Computed values

## AgGa3Ir4 (space group P4/mmm)
PBEsol results
V/N: 14.2 A^3/atom

## Al2MgO6Sn (space group P-3m1)
r2SCAN+D3(BJ) results
computed min. direct gap: 0.529 eV

## Mo2NiCuAl6 (space group Amm2)
PBEsol results
V/N: 14.0 A^3/atom

## Ca2In (space group Pnma)
PBEsol+D3(BJ) results
computed band-gap energy: 0.00 eV

## W2Zr3 (space group I4/mmm), +1.6% [001] uniaxial strain
HSE06 results
V/N: 20.1 A^3/atom

## C6H6N2OTe2 (space group P21)
rVV10 results
min. optical phonon freq. at Γ (imag. as negative): 34.49 cm⁻¹

## PtO2 (platinum(IV) oxide), two-dimensional (2D) nanosheet, lattice fixed to that of SnO2
LDA results
hole effective mass (harmonic mean over directions): 3.719 mₑ

## NiCl2 (nickel dichloride) (space group P21/c), lattice fixed to that of PdCl2
optPBE-vdW results
bulk modulus B: 13 GPa
observed: unstrained NiCl2 (R-3m): bulk modulus 25.3 GPa

## La2Pt5Si2 (space group P4/mmm), on the lattice of Y2Pt5Si2
r2SCAN results
bulk modulus B: 209 GPa

## Ge2NiPdPt2 (space group P3m1)
MACE-MPA-0 (machine-learned potential) results
V/N: 15.3 A^3/atom

## LiMgPdSn-type CoFeGaMn, +0.75% equibiaxial strain in (001)
PBEsol results
computed band-gap energy: 0.00 eV

## C4H8N2O2Se (space group P-1), +1% equibiaxial strain in (010)
r2SCAN+D3(BJ) results
remark: doubtful
average electron effective mass: 3.68 mₑ

## CoFe4Pt3 (space group C2/m)
HSE06 results
density of states within about 0.2 eV of the Fermi energy: 0.382 states/eV per atom
spin polarisation in the vicinity of the Fermi level: -38.55 %
maximum local spin moment: 3.401 μ_B

## GeNiTm (space group P63/mmc)
PBEsol results
ρ: 9.559 g/cm^3
⟨d_NN⟩: 2.579 Å
lattice parameter a: 4.131 Å
unit-cell edge length c: 7.059 Å
⟨d⟩ from the Ni site to its 3 NNs: 2.385 Å

## Ti6CdSn (space group Pmm2)
PBEsol results
formation enthalpy: -0.17 eV atom⁻¹

## C14H24N2NiO15P4 (space group C2/c)
optB86b-vdW+U results
maximum local spin moment: 1.794 μ_B

## Cr2TiV5 (space group I4/mmm)
LDA results
density of states within about 0.2 eV of the Fermi energy: 1.500 states/eV per atom

## CaPt3Sc2 (space group P4/mmm)
LAK results
computed band-gap energy: 0.00 eV

## Fe2Co7Pt3 (space group Cm), -3% biaxial strain in the (001) plane
PBEsol results
net magnetization: 1.47 μ_B/atom

## δ-Al3Ni2, +0.75% shear deformation between [1-100] and [0001]
PBEsol results
density of states within about 0.2 eV of the Fermi energy: 0.263 states/eV per atom
strain energy: 0.214 meV/atom
shear stress τ: 0.693 GPa

## T-phase BFO, +1.2% [110] uniaxial strain
rev-vdW-DF2 results
V/N: 13.2 A^3/atom
observed: unstrained BiFeO3 (R3c): volume 12.40 Å³/atom (10 K, diffraction)

## Au2CaS4Si (space group I222), lattice fixed to that of SrAu2SiS4
DD-r2SCANH results
computed band-gap energy: 2.50 eV

## Sr3Hg2P4 (space group C2/m), +3% biaxial strain in the (010) plane
r2SCAN results
longest center-to-vertex distance in the P coordination polyhedron: 3.240 Å
out-of-plane strain normal to (010): -1.697 %

## Mg2TaSe3 (space group P-3m1)
PBEsol results
min. optical phonon freq. at Γ (imag. as negative): 77.55 cm⁻¹

## orthorhombic perovskite barium titanium oxide, +5.4% shear deformation between [001] and [010]
GLLB-SC results
remark: doubtful
hole effective mass (harmonic mean over directions): 1.461 mₑ

## BaGe3O4 (space group P-62c), +2.4% equibiaxial strain in (10-10)
B3LYP results
computed min. direct gap: 3.768 eV

## Bi2SSeTe (space group C2/m)
HSE06+D3(BJ) results
computed band-gap energy: 0.65 eV

## AlB3Ga4P8 (space group Pmm2)
HSE06 results
computed min. direct gap: 1.189 eV

## Ca2SiS4 (calcium thiosilicate) (space group P21/m)
HSE06 results
⟨d⟩ from the Ca site to its 6 NNs: 2.908 Å

## SrSbVO5 (space group P-1)
r2SCAN results
computed min. direct gap: 2.591 eV

## Al2AuCuTe4 (space group I-4), under 2 GPa pressure
PBEsol results
hole effective mass (harmonic mean over directions): 0.244 mₑ

## C2N5Nb4Ta3 (space group R3m), under 12 GPa pressure
r2SCAN results
lattice parameter a: 3.104 Å
unit-cell edge length c: 53.07 Å
ρ: 11.35 g/cm^3
⟨d_NN⟩: 2.165 Å
shortest bond length from Nb to its first coordination sphere: 2.156 Å
longest center-to-vertex distance in the Nb coordination polyhedron: 2.295 Å